DFT results

We ran GGA-PBEsol on the (11-20) face of AlGaNP in P3m1 (5.3-Å-thick slab) and found that its computed band gap is 1.01 eV. We ran PBE+D3(BJ) on Hg2GeO4 in Fddd and found that its lattice constant a is 6.748 Å, its lattice constant b is 10.96 Å and its lattice constant c is 11.54 Å. Experiment gives it a = 6.603, b = 10.596, c = 11.485 Å (on the paper's own axes).